Simulation summary

Q: What does DFT-LDA give for MnNb4C2S4 [#10] (uniaxial [100] strain of +3%)?
A: The net spin moment is 0.14 μ_B/atom.

Task: estimate the r2SCAN meta-GGA result for ScMnO3 [P63cm].
Answer: net spin moment 0.00 μ_B/atom

Q: What does DFT (PBE) give for VMgSrO4 [#107]?
A: The net spin moment is 0.12 μ_B/atom.

Task: estimate the DFT (PBE) result for Ni2Pd2Co3 [#160] ((0001)-plane biaxial strain: +1.6%).
Answer: net spin moment 1.04 μ_B/atom

Task: estimate the DFT (PBEsol) result for Ga3Fe3N4Cl4 [#44] ((001)-plane biaxial strain: +2.4%).
Answer: net spin moment 0.84 μ_B/atom

Q: What does PW91 give for LiFe6Ga4 [R-3m] (-1.5% biaxial strain in the (0001) plane)?
A: The net spin moment is 1.02 μ_B/atom.

Q: What does r2SCAN meta-GGA give for tetrataenite (FeNi) (uniaxial [001] strain of +2%)?
A: The net spin moment is 1.74 μ_B/atom.
When unstrained FeNi (alloy, Fm-3m) is measured, the saturation moment per atom is 1.64 μB (magnetic induction).

Q: What does DFT (PBE) give for In2Ni4MnSc [#166] (+1.5% (0001) biaxial strain, out-of-plane dimension fixed)?
A: The net spin moment is 0.54 μ_B/atom.

Task: estimate the DFT (PBEsol) result for Heusler Pd2MnGe.
Answer: net spin moment 1.00 μ_B/atom
Experiment gives it a saturation moment per atom of 0.8 μB.

Q: What does PW91 give for PtMoZrSe6 [#146]?
A: The net spin moment is 0.22 μ_B/atom.

Task: estimate the DFT (PBE) result for Ni4Pt2Fe [#166] ((0001)-plane biaxial strain: -0.8%).
Answer: net spin moment 0.86 μ_B/atom

Q: What does DFT (PBEsol) give for L21 GaMnNi2?
A: The net spin moment is 0.99 μ_B/atom.
Experimentally, it has a saturation moment per atom of 1.05 μB.

Task: estimate the BLYP result for Ni2H [#166] (uniaxial [0001] strain of +1%).
Answer: net spin moment 0.13 μ_B/atom

Q: What does r2SCAN meta-GGA give for SnZnCoO4 [#74]?
A: The net spin moment is 0.00 μ_B/atom.

Task: estimate the DFT (PBEsol) result for a nanosheet of TiTaS4.
Answer: net spin moment 0.11 μ_B/atom

Task: estimate the DFT (PBE) result for AlMn2Sb [#4] ((100)-plane biaxial strain: -1.6%).
Answer: net spin moment 1.03 μ_B/atom

Q: What does DFT (PBE) give for PtCoFe2 [#10]?
A: The net spin moment is 1.87 μ_B/atom.

Q: What does r2SCAN meta-GGA give for CrFeAs2 [P-3m1] (+1.5% biaxial strain in the (0001) plane)?
A: The net spin moment is 1.22 μ_B/atom.

Q: What does PW91+U give for TiCoLa2O6 [#123]?
A: The net spin moment is 0.27 μ_B/atom.

Task: estimate the DFT (PBE) result for Fe8TaHf3 [#156].
Answer: net spin moment 0.99 μ_B/atom

Task: estimate the PBEsol+U result for BiFe2AlO6 [R3] (+1.2% shear strain between [1-100] and [0001]).
Answer: net spin moment 0.00 μ_B/atom

Q: What does DFT (PBEsol) give for PbCoNa2O4 [#12]?
A: The net spin moment is 0.38 μ_B/atom.

Q: What does PBE+D3(BJ) give for Sb2Sr2CdFe2O8 [#139]?
A: The net spin moment is 0.36 μ_B/atom.

Q: What does DFT (PBEsol) give for a sheet of TiVO4 (+1.5% uniaxial strain in its plane, at right angles to a shortest lattice vector, other dimensions held)?
A: The net spin moment is 0.17 μ_B/atom.

Task: estimate the PBE+U result for CoNaCl3 [#63].
Answer: net spin moment 0.60 μ_B/atom

Q: What does DFT (PBE) give for FeCo3 [#221]?
A: The net spin moment is 1.78 μ_B/atom.

Q: What does r2SCAN meta-GGA give for L12 MnPt3 [Pm-3m]?
A: The net spin moment is 1.16 μ_B/atom.
In experiments on MnPt3 (Pm-3m), the saturation moment per atom is 1.01 μB.

Q: What does HSE06 hybrid DFT give for neodymium(III) oxide (Nd2O3) [#164]?
A: The net spin moment is 1.20 μ_B/atom.

Task: estimate the PBE+U result for Re2EuSiC [#63].
Answer: net spin moment 0.00 μ_B/atom

Q: What does r2SCAN meta-GGA give for WCrSb2 [#164]?
A: The net spin moment is 1.09 μ_B/atom.

Q: What does r2SCAN meta-GGA give for V3NO7 [#160]?
A: The net spin moment is 0.55 μ_B/atom.

Q: What does r2SCAN meta-GGA give for Ni6PdCo [#123]?
A: The net spin moment is 0.83 μ_B/atom.